According to GGA-PBEsol, Ni₆PtCo (space group No. 123) has an average volume per atom of 11.0 Å3/atom.
At the GGA-PBEsol level, CoFe (space group No. 187) (in the TiCo lattice) shows an average DOS within approximately ±0.2 eV of the Fermi level of 1.241 states/eV per atom, a mean carrier speed at the Fermi energy of 2.605 10⁵ m/s, a spin polarisation in the vicinity of the Fermi level of -69.97 % and a largest on-site spin moment of 2.784 μ_B. Experiment gives unstrained CoFe (Pm-3m) an ordered moment of 2.8 μB (for Fe, ordered alloy, approximate, neutron diffraction and magnetization).
At the GGA-PBE level, Ca₄MnS₅ (space group No. 187) shows a volumetric mass density of 2.318 g cm⁻³, a ⟨dNN⟩ of 2.692 angstrom, an a-axis length of 4.735 angstrom, a c of 27.70 angstrom and a mean Ca-site bond distance (CN = 4) of 2.744 angstrom.
At the rSCAN level, SrAl2HfO6 (space group R32) (remark: doubtful) shows a direction-averaged hole mass mh (harmonic mean) of 1.768 mₑ.
At the PBE+U level, SnGdEr (space group No. 194) shows an average volume per atom of 27.7 Å3/atom.
At the PET-OMat-S (machine-learned potential) level, NbCrO₄ (space group No. 31) shows an incompressibility of 92 GPa. Measurements on NbCrO4 (alloy, P42/mnm) find a bulk modulus of 180 GPa.
At the revPBE level, CsCl-type BeNi shows an average volume per atom of 9.1 Å3/atom.
According to SevenNet-l3i5 (machine-learned potential), VTa₃O₁₀ (space group No. 6) has an average volume per atom of 13.8 Å3/atom.
According to PET-MAD-S 1.6 (machine-learned potential), Ga₆N₅P (space group No. 156) ((0001) biaxial strain, ε = +2%) has an average volume per atom of 13.0 Å3/atom.
According to EAM (force field), PdNi₄ (space group No. 71) has a Voigt–Reuss–Hill shear modulus of 61.21 GPa and a Hill Young's modulus EH of 162.2 GPa.
According to GFN1-xTB (tight binding), W7Mo (space group C2/m) (-1.2% biaxial strain in the (001) plane) has an average volume per atom of 16.9 Å3/atom.
At the GGA-PBEsol level, InKClBr (space group No. 99) shows a computed energy band gap of 2.39 eV.
According to CHGNet 0.3.0 (machine-learned potential), IrRu (space group No. 187) ((0001) biaxial strain, ε = -1.2%) has a lowest zone-centre optic mode frequency (negative when imaginary) of 99.21 cm-1.
At the HSE06@PBE level, LuSi2NbO8 (space group I-4m2) (+3% biaxial strain in the (001) plane) shows a computed energy band gap of 4.78 eV.
At the vdW-DF level, NbWCN (space group No. 160) shows an average volume per atom of 11.3 Å3/atom.
According to Stillinger-Weber (force field), a sheet of MoSSe (+2% biaxial strain in its plane) (remark: without LO-TO splitting) has a maximum zone-center phonon frequency (no LO-TO splitting) of 489 cm-1.